crystal; symmetry; case; expt.; functional; calculated band-gap energy [eV]
cubic Rb₂NiF₆; Fm3̄m, #225; +3% biaxial strain in the (001) plane; -; HSE06; 4.36
hexagonal GeSe; P6₃mc, #186; at 2 GPa; GeSe (Pnma) at ambient pressure: band gap = 1.0 eV (single crystal, optical absorption); r²SCAN; 0.62